Simulation summary

GGA-PBEsol gives Zn7Se4S2Te (Cm, #8) (applied [001]–[010] shear of +1.8%) a lowest zone-center optical phonon frequency (negative if imaginary) of 38.81 1/cm. GGA-PBEsol gives Sr2FeH6 (Fm-3m, #225) (remark: doubtful) a hole eff. mass (directional harmonic avg.) of 7.670 m0. r²SCAN predicts that PbSc2RuO6 (R3, #146) (+2% (0001) biaxial strain, out-of-plane dimension fixed) has a nearest-neighbor distance averaged over all atoms of 2.079 Å, a minimum distance from Pb to its nearest neighbors of 2.397 Å and a first-shell Pb bond distance (max.) of 2.397 Å. r²SCAN predicts that BaHfSiO5 (C2/c, #15) has a lowest zone-center optical phonon frequency (negative if imaginary) of 32.56 1/cm, a mean high-frequency relative permittivity of 3.458 and a n_∞ (orientational average) of 1.859. GGA-PBEsol predicts that Li2MgHfSe4 (P2/m) has a volume of 19.9 Å^3/atom. HSE gives SnAgGe (F-43m, #216) (same cell size and shape as SnPtGe) (remark: doubtful) a Fermi velocity averaged over the Fermi surface of 10.38 10⁵ m/s. r2SCAN+D4 gives Mg2InPN4 (Pmn2_1, #31) a volume of 11.8 Å^3/atom. GGA-PBEsol gives LiTaRuGe (F-43m, #216) an average electron effective mass of 0.37 m0. PET-OMAD-S (machine-learned potential) gives Ca6Mg2C (Fm-3m, #225) a K_0 of 24 GPa. r²SCAN predicts that Ag2GeS3 (Cc, #9) (-1% (010) biaxial strain) has a volume of 22.0 Å^3/atom. Measurements on unstrained Ag2GeS3 (Cmc21) find a volume of 22.06 Å³/atom (diffraction). r2SCAN+D4 gives SiTeS (Ima2, #46) a hole eff. mass (directional harmonic avg.) of 1.001 m0. r2SCAN+rVV10 gives L12 MnPt3 (-1.6% (110) biaxial strain) an electronic DOS in a window of about ±0.2 eV centered on the Fermi energy of 0.687 states/eV per atom, a Fermi velocity averaged over the Fermi surface of 4.793 10⁵ m/s, a spin polarisation in the vicinity of the Fermi level of 21.26 % and a highest spin magnetic moment among all atomic sites of 4.017 Bohr magnetons. Experimentally, unstrained MnPt3 (Pm-3m) has an ordered moment of 3.72 μB (for Mn, Mn site, incompletely ordered alloy, polarized neutron diffraction). r²SCAN gives Sr2CaPbTe4 (P2/m, #10) a lattice parameter a of 8.066 Å, a unit cell dimension b of 4.658 Å, a c-axis lattice parameter of 8.088 Å, a ρ_calc of 5.406 g/cc, a nearest-neighbor distance averaged over all atoms of 3.267 Å and a lattice parameter β (conventional cell) of 109.4 degrees. HSE predicts that In2Ga2P3As (R3m, #160) (same cell size and shape as In2Ga2P3Sb) has a calculated lowest direct band-gap energy E_dir of 0.944 eV. HSE gives NbWMoSi6 (Fmm2, #42) a calculated E_gap of 0.00 eV. r²SCAN gives CsPSSe2 (Immm, #71) a volume of 34.0 Å^3/atom.